First-principles data

CoPd2 (space group I4/mmm) by RPA@PBEsol (remark: doubtful: it includes the strain energy of another functional's geometry) → ΔHf -0.06 eV atom⁻¹
monoclinic C22Cl14 (space group #12) by PBEsol+D3(BJ) → calculated band gap 1.81 eV
orthorhombic InAl2Sb3 (indium aluminum antimonide) (space group #44), under +2.25% shear between [010] and [100] by PBE0@PBE → calculated minimum direct band gap 1.952 eV
trigonal In5Ga3Se8 (indium gallium selenide) (space group #156) by LDA (remark: doubtful: it includes the strain energy of another functional's geometry) → ΔHf -0.48 eV atom⁻¹
cubic CrPt12 intermetallic (space group #204) by PBEsol (remark: not the ground state) → elastic tensor component C44 67.27 GPa, ν (Hill average) 0.372, vL (polycrystal) 4.236 km s⁻¹, transverse elastic wave velocity in the polycrystal 1.911 km s⁻¹, elastic-constant Debye temperature TD 259.2 K
tetragonal CdInN (cadmium indium nitride) (space group #129) by rev-vdW-DF2 → volume per atom 17.6 Å³/atom
CdZn7S6Se2 (space group P3m1) by AK13 → electron effective mass m* 0.30 mₑ
cubic Mn2CoGe (manganese cobalt germanide) (space group #216), 12 GPa by r2SCAN (remark: doubtful) → electronic density of states near the Fermi level (within about 0.2 eV) 0.463 states/eV per atom, Fermi velocity averaged over the Fermi surface 2.602 10⁵ m/s, electron spin polarization in an energy window around EF 99.78 %, largest on-site spin moment 3.208 Bohr magnetons
monoclinic C4H2N2S4 (space group #14), 4.5 GPa by rVV10 → electronic density of states near the Fermi level (within about 0.4 eV) 0.280 states/eV per atom
rhombohedral ZnSc2SnO6 (zinc scandium tin oxide) (space group #146) by r2SCAN → volume per atom 11.7 Å³/atom
tetragonal Sc2CoSn intermetallic (space group #123) by LDA (remark: doubtful) → largest on-site spin moment 0.000 Bohr magnetons
Ta2Fe3Co (space group R-3m), spins up-up-down by r2SCAN → net spin moment 0.26 Bohr magnetons per atom
hexagonal Pd2Pb intermetallic (space group #194), ε_biax = +1% in the (0001) plane by PBEsol → volume per atom 17.7 Å³/atom
orthorhombic Cu2ZnGeS4 (space group #40), at the lattice parameters of Cu2ZnSnS4 by v2-sregTM → calculated band gap 0.00 eV; vs measured: unstrained Cu2ZnGeS4 (Pmn21): band gap 2.02 eV (300 K, polarized absorption)
orthorhombic CuMoO4 (copper molybdenum oxide) (space group #63), +0.8% uniaxial strain parallel to [100] by HSE03 → calculated band gap 3.17 eV
CsCl-type PbSe by r2SCAN → unit-cell parameter a 3.767 Å, mass density 8.887 g cm⁻³, average nearest-neighbour interatomic distance 3.263 Å; vs measured: PbSe (clausthalite, cubic, Fm-3m): density 8.1 g/cm³ (single crystal)